Calculated properties

## MnFeAl2 in P4/mmm, (110) surface, 6.1 Å film
GGA-PBEsol results
surface energy per unit area: 2.3 J/m²

## trigonal Sn3SSe2 in P-3m1
MACE-MPA-0 (machine-learned potential) results
V/N: 27 Å³ per atom

## bcc W
GGA-PBEsol results
V/N: 16 Å³ per atom
experimental value: volume = 15.85 Å³/atom (298 K, diffraction)

## Ga2TeSe in P-3m1, sheet, 2 layers
PBE+D3 results
electron affinity (EA): 4.2 eV